Calculated properties

Sr2CaAsCl3 (P4/mmm) by DFT-HSE06 → calculated minimum direct band gap 2.39 eV, calculated E_gap with SO coupling 2.33 eV
K2CuSi4O10 (P21/m) by r2SCAN+U → calculated minimum direct band gap 2.93 eV
Fr2TlRhF6 (Fm-3m) by DFT-HSE06 → calculated minimum direct band gap 4.34 eV, calculated E_gap with SO coupling 4.05 eV, calculated lowest direct energy gap with spin–orbit effects 4.08 eV
Ag3SbS3 (P21/c) by DFT-HSE06 → calculated minimum direct band gap 2.34 eV, calculated E_gap with SO coupling 2.28 eV, calculated lowest direct energy gap with spin–orbit effects 2.32 eV; vs expt.: Ag3SbS3 (pyrargyrite, R3c): band gap = 1.84 eV (powder, diffuse reflectance spectroscopy)
TlSmW2O8 (C2/c) by DFT-HSE06 (remark: 4f levels left out) → calculated minimum direct band gap 4.53 eV, calculated E_gap with SO coupling 4.36 eV, calculated lowest direct energy gap with spin–orbit effects 4.46 eV
Ca2TiReO6 (P21/m) by DFT-HSE06 → calculated minimum direct band gap 2.42 eV
RbKMnO4 (Pnma) by r2SCAN+U → calculated minimum direct band gap 0.30 eV
Sr2SnS4 (P21/c) by DFT-HSE06 → calculated minimum direct band gap 2.92 eV, calculated E_gap with SO coupling 2.92 eV, calculated lowest direct energy gap with spin–orbit effects 2.92 eV
Cs2LiBaBr5 (Cmc21) by DFT-HSE06 → calculated minimum direct band gap 5.49 eV, calculated E_gap with SO coupling 5.30 eV, calculated lowest direct energy gap with spin–orbit effects 5.34 eV
CsBiBrF3 (C2/m) by DFT-HSE06 → calculated minimum direct band gap 5.16 eV, calculated E_gap with SO coupling 4.16 eV, calculated lowest direct energy gap with spin–orbit effects 4.38 eV
Na3CmI6 (C2) by DFT-HSE06 → calculated minimum direct band gap 4.23 eV, calculated E_gap with SO coupling 3.59 eV
AgV3O8 (P-3m1) by DFT-HSE06 → calculated minimum direct band gap 2.00 eV, calculated E_gap with SO coupling 1.89 eV
Sr(O2)Br2 (C2/m) by DFT-HSE06 → calculated minimum direct band gap 4.70 eV
CsBaNbSe4 (P21/m) by DFT-HSE06 → calculated minimum direct band gap 2.65 eV, calculated E_gap with SO coupling 2.52 eV
RaCoCl4 (I41/amd) by DFT-HSE06 → calculated minimum direct band gap 4.80 eV, calculated E_gap with SO coupling 4.75 eV
PaTeI2 (Cm) by DFT-HSE06 → calculated minimum direct band gap 0.53 eV
Hg3(AsO4)Br (P213) by DFT-HSE06 → calculated minimum direct band gap 3.09 eV, calculated E_gap with SO coupling 2.93 eV, calculated lowest direct energy gap with spin–orbit effects 3.00 eV
Na2CaCeF8 (I-4m2) by DFT-r2SCAN → calculated minimum direct band gap 3.02 eV
MnTcCl6 (C2) by DFT-HSE06 → calculated minimum direct band gap 2.60 eV
Ca8Ru3N8 (C2/m) by DFT-HSE06 → calculated minimum direct band gap 0.76 eV
TlMnVBr6 (C2) by r2SCAN+U+rVV10 → calculated minimum direct band gap 0.91 eV, calculated E_gap with SO coupling 0.77 eV
SrTcO3 (Imma) by DFT-r2SCAN → calculated minimum direct band gap 1.40 eV
C14H10ClN3S2 (P21) by DFT-HSE06 → calculated minimum direct band gap 3.84 eV, calculated E_gap with SO coupling 3.84 eV
Nd3N2SeBr (Pnma) by DFT-HSE06 (remark: 4f levels left out) → calculated minimum direct band gap 1.84 eV
Li2TlCrBr6 (R3) by DFT-HSE06 → calculated minimum direct band gap 2.42 eV, calculated E_gap with SO coupling 2.23 eV
CsNaAgCl3 (P21/m) by r2SCAN+rVV10 → calculated minimum direct band gap 3.13 eV
PoSe (P1) by r2SCAN+rVV10 → calculated minimum direct band gap 0.54 eV, calculated E_gap with SO coupling 0.08 eV
Ag2GeTe3 (Cc) by DFT-HSE06 → calculated minimum direct band gap 0.49 eV, calculated E_gap with SO coupling 0.27 eV, calculated lowest direct energy gap with spin–orbit effects 0.27 eV; vs expt.: Ag2GeTe3 (phase not stated): band gap = 0.25 eV (thermal gap, transport)
K2MgS2 (Ibam) by DFT-HSE06 → calculated minimum direct band gap 4.25 eV, calculated E_gap with SO coupling 3.98 eV
AgSO3 (P21/c) by DFT-HSE06 → calculated minimum direct band gap 4.86 eV, calculated E_gap with SO coupling 4.77 eV
Tl2Cr2SnSe6 (C2/m) by DFT-HSE06 → calculated minimum direct band gap 0.97 eV
Mn3N2 (R-3c) by DFT-HSE06 → calculated minimum direct band gap 0.30 eV